{"formula": "magnesium oxide", "case": "(001) thin film, film thickness ~8 Å", "xc": "PBEsol", "lattice parameter along the a axis [angstrom]": 2.977, "average nearest-neighbor distance [angstrom]": 2.097, "thickness between the outermost atoms [angstrom]": 6.370}
{"formula": "BiNb₆Sb", "sg": "Pm3̄", "xc": "r2SCAN", "lattice parameter along the a axis [angstrom]": 5.318}
{"formula": "Chevrel-phase Mo₆BaS₈", "case": "Bi dopant on a Mo site, 16.7% Bi-doped", "xc": "r2SCAN", "lattice parameter along the a axis [angstrom]": 9.495, "c [angstrom]": 12.62, "average of the 9 shortest interatomic distances from the doping site [angstrom]": 3.200, "change in average atomic volume [%]": 12.24}
{"formula": "thallium bismuth sulfide", "sg": "R3̄m", "xc": "PBE", "lattice parameter along the a axis [angstrom]": 4.156, "c [angstrom]": 22.33, "mass density [g/cm3]": 7.120, "average nearest-neighbor distance [angstrom]": 2.956, "smallest interatomic separation [angstrom]": 2.866, "expt.": "a = 4.104, c = 21.872 Å (295 K, diffraction)"}
{"formula": "IrRu", "sg": "R3̄m", "case": "Ag dopant on an Ir site, 1-in-16 replacement", "xc": "PBE", "lattice parameter along the a axis [angstrom]": 2.715, "c [angstrom]": 13.37, "average of the 12 shortest interatomic distances from the doping site [angstrom]": 2.763, "change in average atomic volume [%]": 0.575}
{"formula": "HfZrSe2Te2", "sg": "Pm", "xc": "PBE+D3(BJ)", "lattice parameter along the a axis [angstrom]": 6.362, "b [angstrom]": 3.799, "c [angstrom]": 6.578, "mass density [g/cm3]": 7.133, "average nearest-neighbor distance [angstrom]": 2.733, "lattice parameter β (conventional cell) [deg]": 90.02}
{"formula": "niobium disulfide", "sg": "Cm", "xc": "PBE+D3(BJ)", "lattice parameter along the a axis [angstrom]": 5.718, "b [angstrom]": 3.301, "c [angstrom]": 6.177, "mass density [g/cm3]": 4.702, "average nearest-neighbor distance [angstrom]": 2.464, "avg. distance from S to its 3 NNs [angstrom]": 2.465, "expt.": "NbS2 (phase not stated): density = 4.4 g/cm³"}
{"formula": "cadmium chromium selenide", "sg": "I4₁/amd", "case": "P dopant on a Se site, 1-in-16 replacement", "xc": "PBEsol", "lattice parameter along the a axis [angstrom]": 7.526, "c [angstrom]": 10.65, "average of the 4 shortest interatomic distances from the doping site [angstrom]": 2.403, "change in average atomic volume [%]": -1.174}